DFT results

formula & symmetry & functional & result & measured \\
\hline
CsCl-type RuHf & - & GGA-PBEsol & cell volume per atom 17 Å³ per atom & volume = 16.90 Å³/atom (diffraction) \\
Cd5ZnSe2Te4 & P3m1, trigonal & r²SCAN & effective mass of electrons 0.10 m_0 & - \\